Q: What does HSE give for AgGeSiP₃ (Cm, monoclinic)?
A: The calculated band gap is 0.31 eV.

Q: What does r²SCAN give for hexagonal TaSi₂?
A: The bulk modulus is 196 GPa.
When it is measured, the bulk modulus is 192.5 GPa (295 K, resonant ultrasound spectroscopy).

Q: What does r²SCAN give for the (0001) surface of Zn3Al5Re4O11N5 (R3m) (remark: may be polar)?
A: The surface energy is 2.22 J/m2.

Q: What does HSE give for melilite-type Ba₂MgGe₂O₇ (carriers: electrons)?
A: The electron mass in HSE06, in the lightest direction is 0.42 mₑ, the electron mass in HSE06, in the heaviest direction is 0.44 mₑ, the assured density-of-states mass of the electrons in HSE06 is 0.42 mₑ, the complexity factor of the electrons in HSE06 is 1, the assured complexity factor of the electrons in HSE06 is 1 and the least vertical distance from the electrons' band to the next, near its edge, in HSE06 is 1.86 eV.